Computed values

When rock-salt ZrC in Fm-3m is calculated with r2SCAN, the volume per atom is 13.1 A^3/atom. When it is measured, the volume is 12.98 Å³/atom (298 K, diffraction).

We ran r2SCAN on a neutral Bi vacancy (VBi) in triclinic Bi3IrO7 in P-1, triclinic (2i site at (0.24, 0.56, 0.36), Bi-rich conditions) and found that its defect formation energy is 3.81 eV.

We ran r2SCAN+rVV10 with HSE06 band edges on a Zr atom occupying a Pr lattice site (ZrPr) in cubic NaPrTe2 in Fd-3m, cubic (remark: further charges may be stable) and found that its N_unpaired (excluding 4f, q = +1) is 0.00 and its N_unpaired (excluding 4f, q = 0) is 1.

When the C-C pair (CN–CSi) in β-trisilicon tetranitride in P6_3/m, hexagonal is calculated with HSE06, the pairing energy for E_F at the VBM (energy cost of separating the pair) is 0.69 eV, the pairing energy for E_F at midgap (energy cost of separating the pair) is 0.95 eV and the pairing energy for neutral defects (energy cost of separating the pair) is 1.13 eV.

We ran r2SCAN with HSE06 band edges on a Co atom occupying a Mo lattice site (CoMo) in monoclinic Sr2CaMoO6 in P2_1/c, monoclinic and found that its emission linewidth at 300 K for hole capture by the -2 charge state is 0.52 eV.

We ran r2SCAN+rVV10 with HSE06 band edges on Li on Zn's site in HgZn2Te3 in Cc (site 4a at 0.0 0.25 0.5) and found that its transition level ε(-/0) measured from the VBM is 0.03 eV and its transition level ε(-/0) measured down from the CBM is 1.41 eV.

We ran r2SCAN+rVV10 with HSE06 band edges on Cl on Br's site in Nb3SBr7 in P3m1 (site 3d at 0.83 0.17 0.73, in the growth that favours it most) and found that its formation energy at the VBM for charge state 0 is 0.06 eV.

We ran r2SCAN on a neutral O vacancy (VO) in theta-aluminum(III) oxide in C2/m, monoclinic (4i site at (0.5, 0, 0.76), O-rich conditions) and found that its formation energy without structural relaxation is 7.12 eV and its total magnetic moment change ΔM is 0.0 μB.